First-principles data

TiO2 (P42/nmc), at 8 GPa
functional: BLYP
electron effective mass m*: 0.74 mₑ
observed: TiO2 (anatase, I41/amd) at ambient pressure: electron mass = 1 m_e (smallest effective mass, slightly oxygen-deficient)

TiNb₂N₃ (I4/mmm)
functional: PBE
lowest optical phonon frequency at Γ (imaginary shown as negative): 118.2 1/cm

Zr₅SiN₈ (F4̄3m)
functional: PET-OMAD-S (machine-learned potential)
bulk elastic modulus: 220 GPa

Cr₃GaN (Pm3̄m), on the lattice of Co3GaN
functional: PBEsol
calculated bandgap energy: 0.00 eV

CrCl₂ (Pnn2), -2.4% biaxial strain in the (001) plane
functional: PBEsol
maximum first-shell Cl–neighbour separation r_max: 2.369 Å
out-of-plane strain normal to (001): 1.039 %

Ga₂AlN₃ (P3m1)
functional: PBEsol
remark: without LO-TO splitting
highest optical phonon frequency at Γ: 746 1/cm

VCoSi (F4̄3m), +2% biaxial strain in the (001) plane
functional: PET-OMat-S (machine-learned potential)
cell volume per atom: 13.6 Å³/atom
observed: unstrained VCoSi (Pnma): volume = 12.23 Å³/atom (293 K, diffraction)

CdZnSe2 (P3m1)
functional: PET-OMat-S+D3(BJ) (machine-learned potential)
Hill-averaged shear modulus GH: 18.55 GPa
Hill-averaged Young's modulus: 49.99 GPa
elastic stiffness coefficient c11: 77.25 GPa
elastic stiffness coefficient c12: 42.82 GPa
elastic stiffness coefficient c13: 37.95 GPa
elastic stiffness coefficient c33: 101.2 GPa

ScV₃As₅ (P6̄2m)
functional: revPBE
remark: doubtful: it includes the strain energy of another functional's geometry
formation enthalpy: -0.03 eV per atom

TaNbO₅ (Cmcm), at 2 GPa
functional: PBE
maximum first-shell Ta–neighbour separation r_max: 1.949 Å
dilatation ΔV/V: -1.898 %

YSc₄N₅ (R3̄m), -1.6% biaxial strain in the (10-10) plane
functional: PET-MAD-S 1.6 (machine-learned potential)
cell volume per atom: 11.6 Å³/atom

Mn₂ZrGeO₆ (R3)
functional: rigid-ion Morse (force field)
cell volume per atom: 11.2 Å³/atom